First-principles data

formula  symmetry  case  functional  remark  highest optical phonon frequency at Γ [cm^-1]  expt.
ordered Cd₀.₅Hg₀.₅S  P4̄m2  -  PBE+D3  without LO-TO splitting  295  -
Ge2Sc2S5  P-3m1  -  DFT-LDA  without LO-TO splitting  363  -
VSeTe  -  2D sheet, on the lattice of MoSeTe  GGA-PBE  without LO-TO splitting  325  -
TaSiC₂  R3m  -  GGA-PBEsol  without LO-TO splitting  720  -
ordered AlSb₀.₂₅P₀.₇₅  P4̄3m  +2% uniaxial strain along [001], other dimensions held  MACE-MPA-0+D3(BJ) (machine-learned potential)  without LO-TO splitting  388  -
ordered ScIn₀.₅Ga₀.₅O₃  R3  -1.5% uniaxial strain along [1-100]  GGA-PBEsol  without LO-TO splitting  640  -
2H-CuInO2  P63/mmc  -3.6% biaxial strain in the (0001) plane, other dimensions held  MACE-MPA-0 (machine-learned potential)  without LO-TO splitting  696  unstrained CuInO2 (3-layer polytype, R-3m): highest zone-centre phonon 678 cm⁻¹ (powder, Raman)
TlGaSeTe  P6̄m2  -  PBE+D3(BJ)  without LO-TO splitting  279  -
YPb3  Pm-3m  -  r2SCAN meta-GGA  without LO-TO splitting  119  -
B2 MgSc  Pm3̄m  -2% uniaxial strain along [110]  PET-MAD-S 1.6 (machine-learned potential)  without LO-TO splitting  283  -
zinc germanium nitride  R3m  -  PW91  without LO-TO splitting  733  ZnGeN2 (Pna21): highest zone-centre phonon 785.9 cm⁻¹ (single crystal, polarized micro-Raman)
YAlN₂  I4₁/amd  -  PET-OMat-S+D3(BJ) (machine-learned potential)  without LO-TO splitting  643  -